Simulation summary

[rVV10] C18H12AuS12 (No. 2): atomic volume = 12.8 Å^3/atom [expt.: volume = 12.71 Å³/atom (9 K, diffraction)]